crystal	space group	case	theory	result	experiment
MoSi2-type Ti2Zn	-	-	MS0	volume per atom 16 Å³ per atom	-
Cd2SnGeAs4	I-4	-	DFT-r2SCAN	wavenumber of the lowest-lying optical phonon at the Brillouin zone centre (negative if imaginary) 45.37 cm^-1	-
WAg2Cu	Pmmm	-	DFT-r2SCAN	E_f 0.6 eV per atom	-
wurtzite boron phosphide	-	-	CAM-B3LYP	computed E_g (direct) 6.666 eV	BP (F-43m): smallest direct gap 4.25 eV (film, photo- and electroreflectance)
SnGe5Si2	Cmm2	+1.5% biaxial strain in the (001) plane	GFN1-xTB (tight binding)	wavenumber of the lowest-lying optical phonon at the Brillouin zone centre (negative if imaginary) 52.90 cm^-1	-
MgCdZn2Se3S	No. 8	-	DFT-PBEsol	E_f -0.8 eV per atom	-
Y2ScInN4	No. 65	-	TM	computed VBM–CBM gap 0.9 eV	-
TiHfIr2	No. 123	lattice fixed to that of ScHfIr2	DFT-r2SCAN	density of states within about 0.2 eV of the Fermi energy 0.802 states/eV per atom; average electron speed at the Fermi level 2.916 10⁵ m/s; ħω_p (directional average) 4.192 eV; in-plane Drude plasma frequency 3.945 eV; Drude plasma frequency for light polarized along c 4.647 eV; orientation-averaged ρλ product 12.38 10⁻¹⁶ Ω m²	-